[r²SCAN] orthorhombic AuTa₂S₄ (No. 44): imaginary part of the interband dielectric function at 3 eV = 6.1, imaginary part of the interband dielectric function at 5 eV = 9.0
[HSE06] RbGeH (P21/m): theoretical E_g (direct) = 1.14 eV, theoretical E_g^SOC = 1.04 eV
[r²SCAN] tetragonal Zr₄CuGa (No. 124): maximum ρλ over the transport axes = 21.3 ×10⁻¹⁶ Ω m², spin polarisation of the current = 8 %
[HSE06] Cu2O(SeO3) (P213): theoretical VBM–CBM gap = 3.64 eV [measured: optical gap = 2.5 eV (roughly, the onset of charge-transfer excitations, at 15 K, by spectroscopic ellipsometry, on a single crystal)]
[r²SCAN+SOC] rhombohedral TlZnGaO₄ (No. 160): valence-band spin splitting = 0.00 meV, SOC-induced conduction-band spin splitting = 0.00 meV
[r²SCAN] tetragonal LaFeNiAs₂ (No. 119): modulus of the arsenic nuclear quadrupole coupling e²Qq/h = 44.3 MHz, highest NQR transition frequency for As = 22.5 MHz
[r²SCAN+rVV10 shifted to the HSE06 gap] monoclinic BiIn₂GaS₆ (No. 11): direct absorption onset at α = 1 μm⁻¹ = 2.98 eV, theoretical E_onset − E_g = 0.26 eV, direct absorption onset at α = 10 μm⁻¹ = 3.24 eV, 589 nm absorption coefficient due to k-conserving transitions = 0.00 per μm, theoretical maximum power conversion efficiency of a 0.5 μm thick solar cell from direct absorption = 5.1 %
[r²SCAN] hexagonal LaPd₆Al₄ (No. 187): R at λ = 450 nm = 51 %, R at λ = 550 nm = 48 %, R at λ = 633 nm = 52 %, R at λ = 650 nm = 54 %
[r²SCAN+rVV10 shifted to the HSE06 gap] orthorhombic ordered KBr₀.₇₅Cl₀.₂₅ (No. 65): direct absorption onset at α = 1 μm⁻¹ = 5.80 eV, theoretical E_onset − E_g = 0.04 eV, direct absorption onset at α = 10 μm⁻¹ = 6.62 eV, 589 nm absorption coefficient due to k-conserving transitions = 0.00 per μm, theoretical maximum power conversion efficiency of a 0.5 μm thick solar cell from direct absorption = 0.0 %
[r²SCAN] orthorhombic PtZn₃ (No. 59): color coordinate L* = 85, CIELAB a* (+ red, − green) = 0.00, b* value = 20, metric chroma C*_ab = 20
[GW (G0W0 from r²SCAN)] monoclinic HgZn₂Se₃ (No. 9): theoretical VBM–CBM gap = 1.57 eV
[r²SCAN] rhombohedral Pd₃AuAl₄ (No. 146): average Bader volume of Pd = 22.2 Å3, average Bader volume of Au = 24.9 Å3, average Bader volume of Al = 6.7 Å3
[r²SCAN] orthorhombic BaAl₂Sn₂ (No. 62): 5d-projected local density of states at the Fermi level per eV per barium atom = 0.11, 3p-projected local density of states at the Fermi level per eV per aluminum atom = 0.067, 5s-projected local density of states at the Fermi level per eV per tin atom = 0.017, 5p-projected local density of states at the Fermi level per eV per tin atom = 0.16
[r²SCAN] monoclinic BaCa₅Au₆ (No. 10): elastic constant C44 = 15.1 GPa, elastic constant C55 = 18.7 GPa, elastic constant C66 = 20.3 GPa, elastic constant C15 = -0.3 GPa, elastic constant C25 = 0.1 GPa, elastic constant C35 = 0.2 GPa
[r²SCAN] La2Pt4Sn3Sb (P-4m2): first-neighbor distance r(Pt–Sn) = 2.62 angstrom, first-neighbor distance r(Pt–Sb) = 2.67 angstrom, first-neighbor distance r(La–Pt) = 3.43 angstrom
[r²SCAN] rhombohedral Ca₂Pd₂Au₁₅ (No. 166): R at λ = 450 nm = 49 %, R at λ = 550 nm = 57 %, R at λ = 633 nm = 63 %, R at λ = 650 nm = 63 %